Simulation summary

crystal	symmetry	case	functional	remark	result	observed
Ni3Au3InSn	Pmm2	-	r²SCAN	-	formation energy 0.18 eV/atom	-
orthorhombic zinc silicon diphosphide	Pmm2	-	revPBE	-	energy relative to the I-42d order 51.88 meV/atom	-
cubic perovskite lead hafnium oxide	-	-	PBE+U	-	volume 14.3 Å³/atom	PbHfO3 (Pbam): volume 14.10 Å³/atom (100 K, diffraction)
α-gallium mononitride	-	biaxially strained by +0.75% in the (0001) plane	Tersoff (force field)	without LO-TO splitting	highest zone-center phonon frequency 779 cm-1	unstrained GaN (P63mc): highest zone-centre phonon 692 cm⁻¹ (300 K, inelastic x-ray scattering)
trigonal SnSi<sub>3</sub>O<sub>8</sub>	P3m1	-	PBEsol	-	theoretical smallest direct gap 3.212 eV	-
cubic CdMgAl<sub>4</sub>O<sub>8</sub>	F-43m	-	SevenNet-l3i5 (machine-learned potential)	without LO-TO splitting	highest zone-center phonon frequency 810 cm-1	-
TiSTe	-	sheet, +3% biaxial strain in its plane	PBEsol	-	work function 4.96 eV	-
layered Li<sub>2</sub>MnO<sub>3</sub>	C2/m	6 GPa	LDA	-	largest spin moment on one atom 2.491 μB	Li2MnO3 (monoclinic layered honeycomb, C2/m) at ambient pressure: ordered moment 2.29 μB (single crystal, for Mn, 10 K, single-crystal neutron diffraction)